First-principles data

At the PBE level, the (11$\bar{2}$0) face of trigonal GaAl$_2$Sb$_3$ (#156) (8.7 Å thick film) shows an E$_{vac}$ − E$_{CBM}$ of 3.88 eV.
According to r2SCAN+rVV10+SOC, a film, in (10$\bar{1}$0) orientation, of AuSn (thickness ~12 Å, Cd replacing the outermost Sn atoms) (remark: doubtful) has an average DOS within approximately ±0.2 eV of the Fermi level of 0.373 states/eV per atom.
At the PBE level, the (11$\bar{2}$0) face of trigonal Sn$_3$Se$_2$Te (#164) (4.4 Å thick film) shows a surface energy per unit area of 0.14 J m⁻².
According to PBEsol, the Bi$_{S}$ defect (site 4 of 6) in monoclinic ordered BeZn$_3$S$_3$Te$_{0.5}$Se$_{0.5}$ (#6) (1-in-12 replacement) (remark: doubtful) has a computed largest energy gap near the Fermi level of 0.654 eV.
According to PBEsol, WMoC (P3m1) has an average DOS within approximately ±0.2 eV of the Fermi level of 0.465 states/eV per atom and a mean Fermi speed of 6.569 10⁵ m/s.
According to PBE, rhombohedral ordered Hf$_{0.5}$Zr$_{0.5}$VH$_4$ (#166) has a density of 6.767 g/cm^3, an average nearest-neighbor distance ⟨d$_{NN}$⟩ of 1.891 Å, a unit-cell parameter a of 3.194 Å, a c of 31.64 Å, a Zr–neighbour distance averaged over the 8 closest atoms of 2.047 Å and a Hf–neighbour distance averaged over the 8 closest atoms of 2.014 Å.
At the PET-OMat-S (machine-learned potential) level, the (100) face of rutile VO$_2$ (#136) (6.8 Å thick film) shows a surface energy per unit area of 1.04 J m⁻².
At the MACE-MPA-0 (machine-learned potential) level, the V$_{O}^{0}$ defect (next to 2 Ta) in tetragonal Ba$_2$TiTaO$_6$ (#123) (30-atom simulation cell, with respect to the elemental phases) shows a formation enthalpy of 6.73 eV.
According to r2SCAN+rVV10, the V$_{Al}^{0}$ defect (site 3 of 3) in rhombohedral Al$_2$O$_3$ (#148) (40 atoms per supercell) has a computed largest energy gap near the Fermi level of 5.910 eV and a computed HOMO-LUMO energy gap ΔE$_{HL}$ of 0.188 eV. Experiment gives undoped Al2O3 (R-3c) a band gap of 9.57 eV (at an unstated temperature, by vacuum ultraviolet spectroscopy).
At the r2SCAN level, trigonal Ta$_2$WNb$_3$C$_3$N$_3$ (#157) shows a formation energy per atom of -0.86 eV/atom.
According to PBE, the (110) face of monoclinic Nb$_4$V$_2$C$_3$ (#12) (9.0 Å thick film) has an average nearest-neighbor distance ⟨d$_{NN}$⟩ of 2.075 Å, a slab thickness d between the centres of the outermost atoms of 8.319 Å and a shortest interatomic distance of 1.984 Å.
According to revPBE, N substituting for O (site 2 of 4) in GeSi3O8 (C2) (12.5% N) has a net spin magnetic moment per cell of 1 μ_B and a largest atomic spin magnetic moment of 0.556 μ_B.
According to RPBE+D3, the (0001) face of corundum-type Ga$_2$O$_3$ (4.5 Å thick film) has an E$_{vac}$ − E$_{CBM}$ of 3.64 eV. As measured, Ga2O3 (C2/m) has an electron affinity of 4 eV.
According to PBE, tetragonal AgCuZn$_2$ (#123) has an incompressibility of 101 GPa.
According to PET-MAD-S 1.6 (machine-learned potential), the Se$_{P}$ defect (site 1 of 5) in trigonal Ga$_6$P$_5$As (#156) (1-in-15 replacement) has a ΔE$_{sub}$ of 0.08 eV.
At the PBEsol level, the Co$_{Al}^{0}$ defect (site 4 of 4) in hexagonal CoAl$_7$ (#187) (supercell of 32 atoms, under aluminum-rich conditions) shows a formation enthalpy of -0.03 eV.
At the LDA level, ZrRuSi (P-62m) (remark: doubtful: it includes the strain energy of another functional's geometry) shows a formation energy per atom of -0.95 eV/atom.
At the rev-vdW-DF2 level, cubic ordered Cs$_{0.5}$Rb$_{0.5}$CdBr$_3$ (#225) shows a G$_{Hill}$ of 13.60 GPa, a Hill-averaged Young's modulus of 35.16 GPa, a maximum phonon frequency at Γ (simulation cell) of 182.0 1/cm, a ν$_H$ of 0.293, a polycrystalline longitudinal sound velocity of 3.209 km s⁻¹ and a transverse sound velocity v$_t$ of the polycrystalline aggregate of 1.738 km s⁻¹.
At the PBE level, the (100) face of tetragonal Co$_2$HfSi$_2$ (#139) (5.6 Å thick film) shows a surface energy per unit area of 2.55 J m⁻².
At the PBE level, orthorhombic Ta$_2$NbSi$_6$ (#21) shows a Nb–neighbour distance averaged over the 10 closest atoms of 2.711 Å.
According to PBE, the (100) face of tetragonal TaVN (#129) (4.6 Å thick film) has a work function of 3.91 eV.
According to PBEsol+D3(BJ), cubic ordered Mg$_{0.5}$Zn$_{0.5}$In$_2$S$_4$ (#216) has a transverse sound velocity v$_t$ of the polycrystalline aggregate of 2.367 km s⁻¹ and an elastic Debye temperature θ$_D$ of 284.6 K.
According to PBEsol, FeCoP (Pnma) has a V/N of 10.5 A^3/atom.
According to AM05, the (101) face of tetragonal Nb$_4$CoSi (#124) (5.8 Å thick film) has a computed band-gap energy of 0.00 eV. Experimentally, bulk Nb4CoSi (P4/mcc) has a band gap of 0 eV (a metal, no gap).
According to PBE, cubic ordered W$_{0.875}$Mo$_{0.125}$ (#200) has an average DOS within approximately ±0.4 eV of the Fermi level of 0.436 states/eV per atom.
At the PBE level, the V$_{Br}^{0}$ defect in rock-salt LiBr (#225) (supercell of 54 atoms, under lithium-rich conditions) shows a formation enthalpy of 0.87 eV.
At the PBEsol+D3(BJ) level, the (010) face of orthorhombic In$_3$P$_2$Sb (#44) (19.3 Å thick film) shows a VBM depth below vacuum of 4.47 eV.
According to PET-OMat-S (machine-learned potential), CoAg (P4/nmm) (remark: without LO-TO splitting) has a highest-frequency Γ mode without LO–TO splitting of 243 1/cm.
According to LDA, the (010) face of monoclinic TiMoSi$_2$ (#11) (7.9 Å thick film) has an average nearest-neighbor distance ⟨d$_{NN}$⟩ of 2.446 Å, a slab thickness d between the centres of the outermost atoms of 6.150 Å and a shortest interatomic distance of 2.370 Å.
According to PBEsol, the V$_{Pt}^{0}$ defect in rhombohedral IrPt (#166) (supercell of 32 atoms, under iridium-rich conditions) (remark: doubtful) has a formation enthalpy of 1.39 eV.
At the LDA level, a 2D sheet of hexagonal In$_2$SbCl (#187) (2 ML) shows a work function of 4.49 eV.
At the PBE0@PBE level, triclinic Cd$_6$ZnS$_7$ (#1) shows a computed largest energy gap near the Fermi level of 2.898 eV and a computed HOMO-LUMO energy gap ΔE$_{HL}$ of 2.898 eV.